DFT results

Crystal & Space group & Case & Theory & Volume [Å³ per atom] & experimental value \\
\hline
In$_{2}$N$_{4}$SiZn & I-42m & - & r2SCAN & 12.7 & - \\
CGe$_{5}$Si$_{2}$ & P3m1 & - & r2SCAN & 19.4 & - \\
HfN$_{2}$O$_{4}$Sc$_{2}$Zr & C2 & - & r2SCAN & 12.4 & - \\
fcc Au & - & +0.75% uniaxial strain along [111] & HSE06 & 17.6 & unstrained Au (Fm-3m): volume 16.96 Å³/atom (diffraction) \\